NiAs-type MgSe (space group P63/mmc), +0.75% biaxial strain in the (0001) plane by DFT-HSE06 -> calculated smallest direct gap 3.369 eV, energy relative to the unstrained cell 1.135 meV/atom, mean in-plane stress, positive in tension 1.137 GPa [experiment: unstrained MgSe (zinc blende, F-43m): band gap 4.05 eV (300 K)]
SnCuRhTi (space group F-43m, No. 216) by DFT-HSE06 -> calculated smallest direct gap 1.542 eV
Na2CsBN2 (space group I4/mmm, No. 139) by WC -> calculated smallest direct gap 2.676 eV
SnBe2SiAs4 (space group I-4, No. 82), (110) in-plane biaxial strain of +1.6% by GW (G0W0 from r2SCAN) -> calculated smallest direct gap 1.540 eV
RbC2N2Br (space group C2/m, No. 12), (001) in-plane biaxial strain of -1.5% by DFT-HSE06 -> calculated smallest direct gap 6.726 eV
HfBi2CaO6 (space group R3, No. 146), (0001) in-plane biaxial strain of -3.6% by MN15 -> calculated smallest direct gap 5.996 eV, energy relative to the unstrained cell 28.77 meV/atom, mean in-plane stress, positive in tension -8.963 GPa
GaSc2N3 (space group P3m1, No. 156), keeping the In2GaN3 lattice by DFT-r2SCAN -> calculated smallest direct gap 2.495 eV
zinc-blende BP (space group F-43m), -2.4% biaxial strain in the (111) plane by GW (G0W0 from PBE) -> calculated smallest direct gap 3.862 eV [experiment: BP (F-43m): smallest direct gap 4.25 eV (film, photo- and electroreflectance)]